DFT results

1. rhombohedral SnCaO3 (space group R-3, #148), Na substitutional on Ca, substituted fraction x = 1/8: PBEsol computed widest gap near the Fermi level 3.077 eV, computed gap between filled and empty levels 0.000 eV; vs experiment: undoped SnCaO3 (R-3): band gap 4.4 eV (powder, optical absorption)
2. quartz (SiO2) (space group P3221, #154): M06-SX computed widest gap near the Fermi level 8.146 eV, computed gap between filled and empty levels 8.146 eV; vs experiment: band gap 9.0 eV (quartz, approximate)